DFT (LDA) gives HfZr3C2N2 (Cm) (-3% biaxial strain in the (001) plane) a maximum first-shell C–neighbour separation r$_{max}$ of 2.300 Å and a strain component in the direction normal to (001) of 1.714 %.

rSCAN predicts that an isolated sheet of NbTe$_4$W has a vacuum work function of 5.1 eV.

PET-OMat-S (machine-learned potential) gives rhombohedral Y$_2$Fe$_{17}$C$_3$ (R$\bar{3}$m) a heat of formation of -0.1 eV/atom.

MACE-MPA-0+D3(BJ) (machine-learned potential) predicts that monoclinic Zn$_2$SO$_4$ (P2/c) (+0.75% biaxial strain in the (001) plane) has an average volume per atom of 15 Å³/atom.

LAK predicts that tetragonal MgY$_2$Ge$_2$ (P4/mbm) (remark: doubtful: it includes the strain energy of another functional's geometry) has a heat of formation of -0.8 eV/atom.

DFT-PBE predicts that orthorhombic TiSi$_2$O$_6$ (C222) (+2.4% biaxial strain in the (100) plane) has a calculated minimum direct band gap of 4.005 eV.

Experiment gives InN (F-43m) a highest zone-centre phonon of 457 cm⁻¹ (film, Raman scattering). MACE-MPA-0 (machine-learned potential) predicts that wurtzite InN (-2.25% biaxial strain in the (11-20) plane) (remark: without LO-TO splitting) has a highest optical phonon frequency at Γ of 560 cm-1.

DFT-PBEsol predicts that monoclinic Ge$_2$GaSb$_3$Te$_4$Se$_4$ (Cm) has a heat of formation of -0.1 eV/atom.

DFT-PBEsol predicts that TaPd (P4/nmm) has an electronic density of states near the Fermi level (within about 0.2 eV) of 0.539 states/eV per atom and an average band velocity magnitude at E$_F$ of 4.534 10⁵ m/s.

DFT-PBEsol gives HCrO2 (Pm) (-1.2% uniaxial strain along [001]) a maximum first-shell Cr–neighbour separation r$_{max}$ of 1.981 Å and a mean transverse normal strain of 0.486 %.

GFN1-xTB (tight binding) gives rhombohedral graphite (C) (+2% biaxial strain in the (0001) plane) a lowest optical phonon frequency at Γ (imaginary shown as negative) of 782.6 cm-1.

PBE+U gives monoclinic Sr$_2$IrMnO$_6$ (P2$_1$/c) a calculated band gap on the k-point mesh, which may exceed the true gap (0 if below 0.1 eV) of 0.17 eV.

DFT-r2SCAN predicts that rhombohedral MgGeO$_3$ (R$\bar{3}$) (on the lattice of MgSiO3) has an electron band mass of 0.41 m₀.

rev-vdW-DF2 predicts that B2NAs (P-6m2) (on the lattice of B2NP) has an electronic density of states near the Fermi level (within about 0.2 eV) of 0.010 states/eV per atom.

PET-OMat-S (machine-learned potential) gives 33R-SiC (-1.5% uniaxial strain along [11-20]) a total energy per atom referenced to zero strain of 3.432 meV per atom and a uniaxial normal stress (compression negative) of -7.088 GPa.

HSE06@PBE predicts that orthorhombic HfZrGe$_2$O$_8$ (Pmm2) (at 2 GPa) has a calculated band gap of 2.5 eV.

PET-MAD-S 1.6 (machine-learned potential) gives Cd3Se2Te (P3m1) (+2.25% uniaxial strain along [0001]) an average volume per atom of 31 Å³/atom.

DFT-PBEsol gives monoclinic HfW$_3$O$_8$ (P2/m) an average volume per atom of 11 Å³/atom.

DFT (LDA) gives trigonal PtHgIn (P3m1) (P3m1 order with 33% unlike pairs) (remark: doubtful: it includes the strain energy of another functional's geometry) an E$_{rel}$ (reference: P3m1 ordering, 67% unlike pairs) of -6.034 meV per atom.

DFT-PBE predicts that tetragonal YAgTe$_2$ (P$\bar{4}$2$_1$m) has a heat of formation of -0.9 eV/atom.

DFT-PBEsol gives an atomically thin sheet of CuFeCl$_4$ (-0.5% biaxial strain in its plane) a total magnetic moment per atom of 0.8 Bohr magnetons per atom.

Experiment gives unstrained NbAs2 (C2/m) a volume of 18.01 Å³/atom (295 K, diffraction). PET-OMat-S+D3(BJ) (machine-learned potential) predicts that monoclinic NbAs$_2$ (C2/m) (-0.5% uniaxial strain along [100]) has an average volume per atom of 18 Å³/atom.

revPBE gives tetragonal ZrZn$_2$Ga (P4/mmm) a heat of formation of -0.4 eV/atom.

DFT-PBEsol predicts that tetragonal GeBi$_2$S$_4$ (I$\bar{4}$m2) has an average volume per atom of 24 Å³/atom.